Calculations on NaCu4SO3 in P3m1 with WC (remark: doubtful: it includes the strain energy of another functional's geometry) yield a NaCu4S4–NaCu4O4 mixing energy (P-3m1 endmembers as reference) of 47.59 meV/atom.
With HSE03, we obtain for a (11-20)-oriented surface of Be3CdS3Se in R3m, rhombohedral (7.2 Å film) an ionization potential of 6.11 eV.
With PBEsol, we obtain for the Ru_Co defect in Co2HfSi2 in I4/mmm, tetragonal (1 in 10) a lattice constant a of 3.722 Å, a c of 9.518 Å, an avg. dopant–NN distance (4 neighbors) of 2.287 Å and a volumetric strain based on volume per atom of 1.780 %.
With PBEsol, we obtain for Bi2O2IBr in Pmn21 a hole effective mass mh* harmonically averaged over directions of 1.494 m_e, a shear modulus (VRH average) of 16.97 GPa, an E_VRH of 43.60 GPa, a highest Γ-point phonon frequency of the simulation cell of 476.5 1/cm, a BiOBr–BiOI mixing energy (Pnma endmembers as reference) of 11.67 meV/atom and an isotropic Poisson ratio (VRH) of 0.285.
With PBE, we obtain for a (110)-oriented surface of RuIr in P4/mmm, tetragonal (7.6 Å film) a work function Φ of 4.86 eV.
Calculations on a freestanding sheet of MoSSe in P-3m1, trigonal (2 layers) with r²SCAN yield a computed smallest direct gap of 1.743 eV.
With LDA, we obtain for a (0001)-oriented surface of hcp gold in P63/mmc, hexagonal (7.3 Å film) an average DOS within approximately ±0.2 eV of the Fermi level of 0.326 states/eV per atom.
Calculations on AgAu in P63/mmc, hexagonal with PBE yield an average DOS within approximately ±0.4 eV of the Fermi level of 0.286 states/eV per atom and a highest Γ-point phonon frequency of the simulation cell of 150.4 1/cm.
Calculations on the (11-20) surface of PbSnSSe in R3m (4.3 Å film) with PBE yield a computed band gap Eg of 1.39 eV.
As measured, CsAuCl3 (I4/mmm) has a = 7.49, c = 10.87 Å (tetragonal perovskite superlattice). With PBEsol, we obtain for tetragonal CsAuCl3 perovskite in I4/mmm, tetragonal a lattice constant a of 7.309 Å, a c of 10.82 Å, a density of 5.010 g/cc, a ⟨dNN⟩ of 2.611 Å and an average distance from Cl to the nearest atom of 2.347 Å.
Calculations on a (100)-oriented surface of CaBe2Ge2 in P4/nmm, tetragonal (3.9 Å film) with WC yield a surface energy σ of 1.22 J/m2.
Calculations on a neutral Pt vacancy in CaPtO3 in Cmcm (30-atom cell) with PBE yield an average displacement of first-nearest-neighbor atoms away from the defect site of 0.171 Å and a largest host-atom relaxation distance of 0.567 Å.
Calculations on a (100)-oriented surface of ordered InP0.5As0.5 in Pmn21, orthorhombic (6.4 Å film) with PBE yield a ⟨dNN⟩ of 2.587 Å, a slab thickness between the outermost nuclei of 4.886 Å and a minimum interatomic distance of 2.544 Å.
Calculations on a (001)-oriented surface of D0a TaNi3 (4.5 Å film) with SevenNet-l3i5 (machine-learned potential) yield a surface energy σ of 1.43 J/m2.
With LDA (VWN), we obtain for a (111)-oriented film of iron (about 7 Å thick) an average DOS within approximately ±0.2 eV of the Fermi level of 1.361 states/eV per atom, a spin polarization near the Fermi level of 13.00 % and a maximum site-projected spin moment of 2.583 Bohr magnetons.
Calculations on a (100)-oriented film of CaPd2As2 (about 9 Å thick (on the ordered crystal's own axes), with P for the outermost As) with WC (remark: doubtful) yield an average DOS within approximately ±0.2 eV of the Fermi level of 0.507 states/eV per atom.
With LDA, we obtain for a (010)-oriented surface of Ba2SrSi6 in C2/m, monoclinic (8.0 Å film) (remark: doubtful: it includes the strain energy of another functional's geometry) a surface energy σ of 0.79 J/m2.
Calculations on CoAgSb2 in P-3m1, trigonal with LDA yield a lattice constant a of 4.020 Å, a c of 5.422 Å, a density of 8.980 g/cc, a ⟨dNN⟩ of 2.596 Å and a minimum interatomic distance of 2.557 Å.
Calculations on WMo2N3 in P-6m2 with PET-MAD-S 1.6 (machine-learned potential) yield an elastic stiffness constant C44 of 70.17 GPa.
Measurements on the (111) surface of Rh (Fm-3m) find a work function of 5.46 eV (single crystal, (111) face, recommended value from a review of measurements). Calculations on a (111)-oriented surface of fcc rhodium metal (10.9 Å film) with r²SCAN yield a work function Φ of 5.13 eV.
With PBE+D3(BJ), we obtain for a sheet of WSTe in P-3m1 (3 layers) a me* of 0.69 m_e.
Calculations on MoSeTe in P-3m1 with PET-OMat-S+D3(BJ) (machine-learned potential) yield a heat of formation of -0.46 eV per atom.
Calculations on a (001)-oriented surface of AuIn4 in Ccce, orthorhombic (12.8 Å film) with PBE yield an average DOS within approximately ±0.2 eV of the Fermi level of 0.455 states/eV per atom.
Experimentally, SiO2 (phase not stated) has a mean surface energy of 0.307 J/m² (silica). Calculations on a (100)-oriented surface of stishovite (silica) (6.3 Å film) with RPBE yield a surface energy σ of 0.90 J/m2.